Computed values

| crystal | space group | system | theory | result | lab value |
|---|---|---|---|---|---|
| TiMo2Ga | P42/mmc | - | r²SCAN | atomic volume 15.3 Å^3/atom | - |
| Nb4HfO8 | No. 64 | - | HSE06 | E_f -2.71 eV atom⁻¹ | - |
| ReWCaKO8 | No. 13 | - | an optimally tuned hybrid (PBE-based) | tuned short-range Fock exchange fraction α 24.7 %; spatial spread of the Wannier orbital on which the hybrid functional is tuned 1.10 Å² | - |
| Ga12Zn12MgLi4 | No. 217 | - | r²SCAN | E_f -0.09 eV atom⁻¹ | - |
| MoNb2O3 | No. 123 | - | r²SCAN+U | shear modulus 144 GPa; E 362 GPa | - |
| witherite (BaCO3) | Pnma | - | HSE06, of the electrons alone, at long wavelengths | birefringence 0.140; refr. index 1.610 | size of the birefringence = 0.148 (witherite, single crystal, at 589 nm), refractive index = 1.62 (aragonite type, average over the principal directions) |
| TaNb2B3O12 | I41/amd | - | HSE06 | calculated energy gap 4.47 eV | - |
| Heusler SnZrRu2 | - | - | HSE06 | calculated energy gap 0.49 eV | - |
| Hf3O3N2 | No. 166 | - | HSE06 | calculated energy gap 3.79 eV | - |
| Lu2Si2O7 | No. 14 | - | r²SCAN | fully quasi-harmonic mean linear thermal expansivity at T = 300 K computed with r2SCAN 2.2 ×10⁻⁶ K⁻¹; r²SCAN fraction of the positive part of CTE(300 K) compensated by modes with γ_i < 0 32 %; r2SCAN thermoelastic relaxation strength Δ at 300 K 0.84 parts per thousand | Lu2Si2O7 (C2/m): linear thermal expansion coefficient = 5.4 10⁻⁶/K (polycrystal, 295 to 1523 K, dilatometry up to 1250 °C) |
| Cd3Cu3Ag3Sb4S12 | No. 146 | - | r²SCAN | theoretical density 4.89 g/cm³; energy above the convex hull of competing phases 30 meV per atom; cohesive energy per atom 3.14 eV atom⁻¹ | - |
| PdO2 | No. 164 | carriers: holes | full matrix elements in PBEsol, on HSE06's bands | μ_p (full-matrix-element calculation) 36 cm²/Vs | - |
| Al4AgCs3O8 | No. 63 | - | r²SCAN | κ_ph,a (300 K, r2SCAN BTE) 3.10 W/mK; lattice contribution to the thermal conductivity along b at 300 K (Boltzmann transport, r2SCAN meta-GGA) 2.15 W/mK; lattice thermal conductivity along the c axis at 300 K (BTE, r2SCAN) 4.24 W/mK; phonon MFP at 50% of cumulative κ_L at 300 K from the Boltzmann transport equation with r2SCAN 4.3 nm; mean κ_lat at 300 K with no phonon–isotope scattering (r2SCAN phonon BTE) 3.17 W/mK; relative weight of four-phonon processes in the scattering of heat-conducting phonons at 300 K (r2SCAN Boltzmann transport) 11.2 % | - |
| TaSmCa2O6 | No. 4 | temperature: 300 | r²SCAN | largest principal value of the r2SCAN BTE lattice thermal conductivity tensor at 300 K 2.03 W/mK; mean κ_lat at 300 K with no phonon–isotope scattering (r2SCAN phonon BTE) 1.90 W/mK; relative weight of four-phonon processes in the scattering of heat-conducting phonons at 300 K (r2SCAN Boltzmann transport) 19.1 %; phonon MFP at 50% of cumulative κ_L at 300 K from the Boltzmann transport equation with r2SCAN 24.5 nm; κ_ph,a (300 K, r2SCAN BTE) 1.85 W/mK; lattice contribution to the thermal conductivity along b at 300 K (Boltzmann transport, r2SCAN meta-GGA) 2.03 W/mK | - |
| chalcocyanite (CuSO4) | - | temperature: 300 | r²SCAN+U | four-phonon contribution to the total scattering rate of heat-carrying phonons at 300 K (BTE, r2SCAN+U) 22.1 %; MFP above which phonons contribute half of κ_L at 300 K from the Boltzmann transport equation with r²SCAN+U 9.2 nm | - |
| GeAs2Te4 | No. 12 | - | r²SCAN+rVV10 | atomic volume 28.7 Å^3/atom | - |
| VTl2O4 | No. 164 | - | r²SCAN+U | net magnetic moment μ 0.00 μ_B/atom | - |
| Ta2Zr6O17 (8 1 1) surface | No. 46 | - | r²SCAN | surface energy per unit area 1.34 J/m^2 | - |
| Cs3Se2S | No. 189 | temperature: 300 | Boltzmann equation in PET-MAD, on a structure that the potential relaxed and DFT didn't | mean relative phonon linewidth at 300 K (BTE, machine-learning potential) 7.80 % | - |
| Sn3CaTe4 | No. 160 | - | r²SCAN+rVV10 | ε_s 462.0 | - |
| Al2Ga2OsRu | No. 123 | - | r²SCAN | energy above the convex hull of competing phases 34 meV per atom; DOS at the Fermi level 0.08 per eV per atom | - |
| rock salt YN | No. 225 | - | r²SCAN | net magnetic moment μ 0.00 μ_B/atom | - |
| Al6MgCa3O13 | No. 160 | - | r²SCAN | fully quasi-harmonic mean linear thermal expansivity at T = 300 K computed with r2SCAN 2.2 ×10⁻⁶ K⁻¹; r²SCAN fraction of the positive part of CTE(300 K) compensated by modes with γ_i < 0 47 % | - |
| Ni4Mn2NbTiSb4 | No. 82 | - | r²SCAN | theoretical density 7.71 g/cm³; energy above the convex hull of competing phases 22 meV per atom; cohesive energy per atom 4.29 eV atom⁻¹; DOS at the Fermi level 0.39 per eV per atom | - |
| TiSi39C40 | Pm | gap: HSE06, wavelength: 589, thickness: 500 | r²SCAN with independent particles and HSE06's gap, at 589 nm | n at 589 nm (for ħω < direct E_g) 2.63; refractive-index anisotropy Δn at 589 nm (when below the direct energy gap) 0.048 | - |
| AlSb | - | temperature: 300 | r²SCAN+rVV10 | largest principal value of the r2SCAN BTE lattice thermal conductivity tensor at 300 K 56.25 W/mK; mean κ_lat at 300 K with no phonon–isotope scattering (r2SCAN phonon BTE) 58.64 W/mK; relative weight of four-phonon processes in the scattering of heat-conducting phonons at 300 K (r2SCAN Boltzmann transport) 21.3 %; phonon MFP at 50% of cumulative κ_L at 300 K from the Boltzmann transport equation with r2SCAN 324.6 nm; κ_ph,a (300 K, r2SCAN BTE) 56.25 W/mK; lattice contribution to the thermal conductivity along b at 300 K (Boltzmann transport, r2SCAN meta-GGA) 56.25 W/mK | thermal conductivity = 60 W/(m K) (298 K, undoped) |
| Al7B12 | No. 71 | NM calculation | r²SCAN | E_f -0.01 eV atom⁻¹ | - |
| MnBi2O4 | No. 14 | temperature: 300 | Boltzmann equation in PET-OMat, on a structure that the potential relaxed and DFT didn't | wave-like tunneling fraction of κ_L at 300 K from the Boltzmann transport equation with a machine learning potential 28.00 %; relative contribution of four-phonon processes to the scattering of heat-carrying modes at 300 K, from the Boltzmann transport equation with a machine-learned potential 10.0 %; mean free path above which phonons carry half of the heat at 300 K (Boltzmann transport, machine-learned potential) 9.3 nm; MLIP lattice thermal conductivity in the a direction at 300 K from the phonon BTE 1.43 W/mK; lattice thermal conductivity along the b axis at 300 K from the Boltzmann transport equation with a machine-learning potential 0.85 W/mK; c-axis lattice thermal conductivity at 300 K from the Boltzmann transport equation with a machine-learned potential 1.14 W/mK | - |
| half-Heusler BiNiLu | No. 216 | temperature: 300, bands: hse06, carriers: holes, doping: 19 | AMSET without the carriers' screening of phonons (r²SCAN's bands fitted to HSE06's, with spin-orbit coupling) | AMSET thermopower at 300 K for 10¹⁹ cm⁻³ hole doping 147 μV/K; (S²σ)_max for hole doping (AMSET, T = 300 K) 47.0 μW/(cm K²); p-type PF_max (AMSET, best axis, 300 K) 47.0 μW/(cm K²); ratio of the maximum p-type power factor along the best axis to the worst-axis power factor at the same carrier concentration (AMSET, 300 K) 1.0; peak p-type ZT at 300 K with an assumed lattice thermal conductivity 0.51 | - |
| CuNaCs3SiAs3 | No. 174 | - | r²SCAN+rVV10 | atomic volume 30.9 Å^3/atom | - |
| ReWB4 | No. 51 | - | r²SCAN | E_f -0.41 eV atom⁻¹ | - |
| beta-TaBiO4 (0 0 1) surface | - | - | r²SCAN | surface energy per unit area 0.74 J/m^2 | - |